Relaxed structures from a DFT study of anatase TiO2 (I41/amd) with Sb on 3.12% of the Ti sites (9.1×10²⁰ cm⁻³); periodic array of neutral dopants, at the undoped r2SCAN lattice

They can include metastable forms, forms that only their symmetry keeps from distorting, and reference structures, such as a clean host or a free molecule. Many lattices were held, and may come from another functional.

A doped cell (64 O, 1 Sb and 31 Ti atoms), relaxed in r2SCAN on the undoped crystal's lattice:
96
Lattice="-7.5551 -7.5551 0 7.5551 -7.5551 0 0 -7.5551 9.58" pbc="T T T"
O 0.005 -14.164 0.789
O -3.778 -10.385 0.795
O -0.006 -10.39 0.789
O 3.777 -10.411 0.788
O -3.778 -6.614 0.796
O -0.006 -6.609 0.789
O 3.777 -6.587 0.788
O 0.005 -2.834 0.788
Ti 0 -12.277 1.2
Ti -3.778 -12.244 1.227
Ti -7.522 -8.499 1.173
Ti -3.778 -8.499 1.2
Ti -0.033 -8.499 1.173
Sb 3.777 -8.498 1.2
Ti -3.778 -4.754 1.227
Ti 0 -4.721 1.2
O -1.887 -12.27 1.611
O 1.887 -12.284 1.611
O -5.663 -8.499 1.604
O -1.893 -8.499 1.603
O 1.866 -8.498 1.611
O 5.689 -8.499 1.611
O -1.887 -4.728 1.611
O 1.886 -4.715 1.611
O -0.002 -16.055 3.182
O -3.778 -12.278 3.19
O 0 -12.275 3.191
O 3.777 -12.277 3.19
O -3.778 -8.498 3.187
O 0.002 -8.499 3.182
O 3.778 -8.497 3.179
O 0 -4.72 3.191
Ti -1.882 -12.276 3.597
Ti 1.881 -12.277 3.597
Ti -5.659 -8.499 3.602
Ti -1.897 -8.499 3.601
Ti -1.882 -4.722 3.597
Ti 1.881 -4.721 3.597
Ti -1.833 -16.053 3.658
Ti 1.833 -8.499 3.657
O -1.883 -14.161 4.011
O 1.885 -14.166 3.998
O -5.668 -10.386 3.998
O -1.886 -10.386 3.997
O 1.885 -10.391 4.01
O 5.67 -10.391 4.011
O -1.885 -6.611 3.997
O 1.884 -6.606 4.011
O -1.896 -16.053 5.595
O 1.884 -16.054 5.579
O -5.664 -12.271 5.589
O -1.891 -12.27 5.589
O 1.891 -12.281 5.588
O 5.665 -12.281 5.589
O -1.884 -8.498 5.578
O 1.898 -8.499 5.594
Ti 1.871 -17.94 5.982
Ti 1.871 -14.167 5.982
Ti -5.663 -14.147 5.998
Ti -1.891 -14.147 5.998
Ti -1.87 -10.384 5.982
Ti 1.892 -10.405 5.997
Ti 5.664 -10.405 5.997
Ti -1.87 -6.612 5.982
O -0.005 -17.94 6.391
O -3.777 -14.159 6.402
O -0.005 -14.167 6.392
O 3.778 -14.172 6.385
O -3.777 -10.379 6.386
O 0.006 -10.385 6.39
O 3.778 -10.393 6.401
O 0.006 -6.613 6.391
O -1.89 -17.947 7.983
O 1.885 -17.948 7.97
O -5.665 -14.161 7.983
O -1.889 -14.162 7.983
O 1.886 -14.161 7.969
O 5.671 -14.162 7.968
O -1.884 -10.392 7.968
O 1.89 -10.392 7.981
Ti 3.778 -14.11 8.321
Ti -3.778 -10.443 8.322
Ti 0 -21.714 8.383
Ti -0.001 -17.95 8.383
Ti -3.777 -17.936 8.378
Ti -3.778 -14.173 8.379
Ti 0 -14.159 8.383
Ti 0 -10.395 8.383
O -0.001 -19.832 8.789
O -3.778 -16.055 8.791
O 0 -16.054 8.789
O 3.778 -16.054 8.8
O -3.777 -12.274 8.798
O 0 -12.277 8.789
O 3.778 -12.279 8.797
O 0.001 -8.499 8.789
